First-principles data

crystal & symmetry & case & method & remark & result & experiment \\
\hline
BaSr2As2 & P-3m1 & - & PBEsol & - & ε(0) 16.7 & - \\
cubic FePbRuZr & F-43m, no. 216 & - & AM05 & - & average volume per atom 16.1 Å³/atom & - \\
rhombohedral AlCOSc & R-3m, no. 166 & - & SevenNet-0 (machine-learned potential) & - & heat of formation -1.74 eV per atom & - \\
cubic CuMgNiZn & F-43m, no. 216 & under an applied pressure of 10 GPa & r2SCAN & - & average volume per atom 12.0 Å³/atom & - \\
trigonal Al₂AsBP₂ & P3m1, no. 156 & - & PET-MAD-S 1.6+D3(BJ) (machine-learned potential) & - & lowest q = 0 optical phonon frequency ν_opt (minus sign if imaginary) 100.6 cm^-1; directionally averaged lattice thermal conductivity κL at 300 K 61.46 W/mK; lattice thermal conductivity κ⊥ (normal to c) at 300 K 66.01 W/mK; κL,c(300 K) 52.37 W/mK; lattice thermal conductivity (κxx + κyy + κzz)/3 at 300 K with one isotope per element 61.88 W/mK & - \\
rhombohedral NaSTeY & R3m, no. 160 & - & HSE06+BSE & - & binding energy E_bind of the lowest momentum-direct exciton 0.519 eV; EX (lowest bright state) 2.431 eV & - \\
orthorhombic BrH₂I₃Tl₂ & Fmm2, no. 42 & (001)-plane biaxial strain: +1% & PBEsol & - & average volume per atom 31.0 Å³/atom & - \\
orthorhombic FHO & P2₁2₁2₁, no. 19 & under an applied pressure of 2 GPa & MACE-MPA-0+D3(BJ) (machine-learned potential) & doubtful: it relaxed to a cell whose proportions differ from the given one's by over 8% & average volume per atom 9.4 Å³/atom & - \\
3C-AlN & - & (001)-plane biaxial strain: -1.5% & PET-OMat-S (machine-learned potential) & - & directionally averaged lattice thermal conductivity κL at 300 K 294.7 W/mK; lattice thermal conductivity κ⊥ (normal to c) at 300 K 289.8 W/mK; κL,c(300 K) 304.6 W/mK; lattice thermal conductivity (κxx + κyy + κzz)/3 at 300 K with one isotope per element 295.2 W/mK & unstrained AlN (P63mc): thermal conductivity = 260 W/(m K) (ceramic, >99.8% purity), thermal conductivity = 285 W/(m K) (295 K); unstrained AlN (wurtzite, P63mc): thermal conductivity = 2.85 W/(cm K) (300 K, highest measured value) \\
BaSWO6 & P3 & - & SevenNet-0 (machine-learned potential) & doubtful: it relaxed to a cell whose proportions differ from the given one's by over 8% & average volume per atom 16.3 Å³/atom & - \\
Ag2ZnGeS4 & I-42m & - & PET-OMat-S (machine-learned potential) & - & heat of formation -0.37 eV per atom & Ag2ZnGeS4 (phase not stated): formation enthalpy = -449.2 kJ/mol (298 K) \\
cubic Nb₂Ta & Fd-3m, no. 227 & - & r2SCAN & - & mean density of states in a window of roughly ±0.4 eV centred on EF 0.881 states/eV per atom; highest Γ-point phonon frequency of the simulation cell 351.9 cm^-1 & - \\
Po3Se2S4 & P1 & - & LDA & doubtful: it relaxed to a cell whose proportions differ from the given one's by over 8% & hole effective mass mh* harmonically averaged over directions 0.123 m0; VRH shear modulus G 24.10 GPa; Hill-averaged Young's modulus 60.78 GPa; highest Γ-point phonon frequency of the simulation cell 370.4 cm^-1; Poisson's ratio (Hill) 0.261; polycrystalline P-wave velocity 3.339 km/s & - \\
Cu2SnCl6 & R3 & -3% biaxial strain in the (0001) plane & r2SCAN+D3(BJ) & without LO-TO splitting & highest optical phonon frequency at Γ 313 cm^-1 & - \\
tetragonal AlCuSe₄Zn₂ & I-42m, no. 121 & - & optB88-vdW & - & hole effective mass mh* harmonically averaged over directions 0.353 m0 & - \\
tetragonal Ge₄HfV₄W₂Zr & I4mm, no. 107 & - & PBEsol & - & computed band gap 0.00 eV & - \\
hexagonal BaGaPd & P-6m2, no. 187 & - & rSCAN & - & mean density of states in a window of roughly ±0.2 eV centred on EF 0.826 states/eV per atom; average vF 4.132 10⁵ m/s & - \\
trigonal PtS₃Sn₂Te₃ & P3m1, no. 156 & - & rVV10 & - & bulk modulus B 36 GPa & - \\
hexagonal Hf₂N₆VZr₃ & P-62m, no. 189 & - & PBEsol & - & bulk modulus B 266 GPa & - \\
tetragonal NbO₈ScZr₂ & I-4, no. 82 & - & PBEsol & - & electron band mass 1.71 m0 & - \\
rhombohedral AsCdSbSn & R3m, no. 160 & under uniaxial strain of +1.5% in the [0001] direction & PBEsol & - & average volume per atom 31.2 Å³/atom & - \\
trigonal La₂Na₂SSe₃ & P3m1, no. 156 & - & OFR2 & - & average volume per atom 27.4 Å³/atom & - \\
monoclinic MoS₄Sn & Cm, no. 8 & (100)-plane biaxial strain: +3% & rVV10 & - & lowest q = 0 optical phonon frequency ν_opt (minus sign if imaginary) 57.34 cm^-1 & - \\
orthorhombic CHfNV & Pmn2₁, no. 31 & - & r2SCAN+D3(BJ) & - & mean density of states in a window of roughly ±0.2 eV centred on EF 0.288 states/eV per atom & - \\